Ba$_{2}$Sn$_{3}$PbTe$_{6}$ (Cm)
functional: r2SCAN
hole mass (harmonic mean over directions): 0.251 m_e
energy of mixing from BaPb2Te3 and BaSn2Te3 in the P-3m1 structure: 0.970 meV/atom

Pt$_{3}$In$_{8}$Ga (Pm-3m), neutral Ga-on-Pt antisite defect (Ga$_{\mathrm{Pt}}$), 24-atom cell, from the pure elements
functional: PET-MAD-S 1.6 (machine-learned potential)
formation energy: 1.67 eV

SrRuSi$_{3}$ (I4mm), (100) face, 4.2 Å film
functional: HSE06
work function: 3.72 eV

InGa$_{3}$P$_{3}$Sb (Pm), neutral vacancy on the Ga sublattice (V$_{\mathrm{Ga}}$) (next to 4 P), 32-atom cell
functional: r2SCAN+rVV10
calculated widest gap near the Fermi level: 0.556 eV
calculated gap between filled and empty levels: 0.000 eV

D03 Mn$_{3}$Si
functional: MACE-MPA-0 (machine-learned potential)
volume: 10.9 Å³ per atom
measured: volume = 11.67 Å³/atom (diffraction)

Sr$_{2}$Pt$_{4}$Ga$_{3}$As (C222), neutral vacancy on the Ga sublattice (V$_{\mathrm{Ga}}$) (4-fold site), 30-atom cell
functional: HSE06
density of states within about 0.4 eV of the Fermi level: 0.291 states/eV per atom

FeCo$_{3}$PtNi$_{3}$ (R-3m), neutral Co-on-Pt antisite defect (Co$_{\mathrm{Pt}}$), 32-atom cell
functional: PBEsol
mean outward shift of the defect site's first shell of neighbours: -0.045 Å
largest shift of a host atom: 0.046 Å

Ta$_{2}$Te$_{3}$ (P2$_{1}$/m), 2D sheet, 1 layer
functional: rVV10
remark: doubtful
density of states within about 0.2 eV of the Fermi level: 0.286 states/eV per atom